Computed values

Q: What does DFT-PBEsol give for the (110) surface of Ti4CuGa5 [P4/m] (13.1 Å film)?
A: The calculated VBM–CBM gap is 0.00 eV.

Q: What does DFT-HSE06 give for the (010) surface of Cs2TiF4Cl2 [C2/m] (10.3 Å film)?
A: The calculated VBM–CBM gap is 4.78 eV.

Task: estimate the SG4 result for Li2SrSe2 [P-3m1].
Answer: calculated VBM–CBM gap 2.77 eV

Task: estimate the DFT-HSE06 result for the (010) surface plane of V3W3Cr2 [Immm] (d_slab = 8.5 Å).
Answer: calculated VBM–CBM gap 0.00 eV

Task: estimate the RS-DDH result for Cs2Ba2AsSb [P4mm].
Answer: calculated VBM–CBM gap 1.57 eV

Task: estimate the GW (G0W0 from r2SCAN) result for a film with its surfaces parallel to the (10-10) planes of NaSrBi (slab thickness of about 7 Å, indexed in the ordered cell, Sr atoms nearest the surface replaced with Ca).
Answer: calculated VBM–CBM gap 1.16 eV

Q: What does r2SCAN+D3(BJ) give for HfZrNbS6 [P312]?
A: The calculated VBM–CBM gap is 0.00 eV.

Q: What does DFT-PBEsol give for the (11-20) surface of In3Cu2Co2Sb3 [P3m1] (4.1 Å film)?
A: The calculated VBM–CBM gap is 0.00 eV.

Task: estimate the SOGGA result for the (010) surface plane of Sr2AuCu [P21/m] (d_slab = 8.9 Å).
Answer: calculated VBM–CBM gap 0.00 eV

Q: What does DFT-PBEsol give for the (100) surface plane of TiBi4 [P4/mcc] (d_slab = 13.9 Å)?
A: The calculated VBM–CBM gap is 0.00 eV.

Task: estimate the r2SCAN+rVV10 result for TaSiTe [P4/nmm].
Answer: calculated VBM–CBM gap 0.00 eV

Q: What does DFT (LDA) give for Zr2TiSnS2Se6 [P1]?
A: The calculated VBM–CBM gap is 0.00 eV.

Task: estimate the HISS result for the (010) surface plane of YHOS [P21/m] (d_slab = 9.7 Å).
Answer: calculated VBM–CBM gap 4.37 eV

Task: estimate the DFT-HSE06 result for InGaN2 [Pmc21].
Answer: calculated VBM–CBM gap 1.61 eV
When In0.5Ga0.5N (alloy, wurtzite, P63mc) is measured, the band gap is 1.75 eV (film, 295 K, optical absorption).

Q: What does DFT-PBEsol give for CsBr3 [R-3m]?
A: The calculated VBM–CBM gap is 2.00 eV.

Task: estimate the DFT-PBEsol result for Mo4WAl [C2/m].
Answer: calculated VBM–CBM gap 0.00 eV

Q: What does DFT-HSE06 give for the (11-20) surface plane of Cd3HgZnS5 [R3m] (d_slab = 4.1 Å)?
A: The calculated VBM–CBM gap is 2.90 eV.

Task: estimate the DFT-HSE06 result for Sr3Cu2O5 [Immm].
Answer: calculated VBM–CBM gap 0.00 eV

Task: estimate the HSEsol+SOC result for Ag8SbP2 [C2/m].
Answer: calculated VBM–CBM gap 0.00 eV

Q: What does DFT-HSE06 give for Pt5Al [P-62m]?
A: The calculated VBM–CBM gap is 0.00 eV.

Q: What does HSE12 give for the (10-10) surface plane of RhCu5 [R32] (d_slab = 7.6 Å)?
A: The calculated VBM–CBM gap is 0.00 eV.

Task: estimate the DFT-r2SCAN result for the (11-20) surface plane of HfTaGaC [P-3m1] (d_slab = 7.9 Å).
Answer: calculated VBM–CBM gap 0.00 eV

Task: estimate the r2SCAN+SOC result for the (110) surface plane of B19 WIr [Pmma] (d_slab = 10.5 Å).
Answer: calculated VBM–CBM gap 0.00 eV

Q: What does DFT-HSE06 give for Sr2PdCuAs2 [P-6m2]?
A: The calculated VBM–CBM gap is 0.00 eV.

Q: What does DFT-HSE06 give for the (001) surface of In2ZrCl6 [C2/m] (11.5 Å film)?
A: The calculated VBM–CBM gap is 3.39 eV.

Q: What does DFT-HSE06 give for the (110) surface plane of NbRu2Fe [P4/mmm] (d_slab = 6.6 Å)?
A: The calculated VBM–CBM gap is 0.00 eV.

Task: estimate the WC result for Ti3Co5Al2 [P4/mmm].
Answer: calculated VBM–CBM gap 0.00 eV

Task: estimate the MS-PBEl result for the (10-10) surface plane of CaSb [P63/mmc] (d_slab = 16.4 Å).
Answer: calculated VBM–CBM gap 0.00 eV

Task: estimate the DFT-PBEsol result for the (110) surface of Co3CuAl4 [P2/m] (9.2 Å film).
Answer: calculated VBM–CBM gap 0.00 eV

Task: estimate the HSEsol result for the (11-20) surface plane of SrIn2P2 [R-3m] (d_slab = 6.1 Å).
Answer: calculated VBM–CBM gap 0.25 eV

Q: What does DD-r2SCANH give for Mg2BiPO6 [Cmcm]?
A: The calculated VBM–CBM gap is 6.43 eV.

Task: estimate the DFT-HSE06 result for LiVOsSn [F-43m].
Answer: calculated VBM–CBM gap 0.85 eV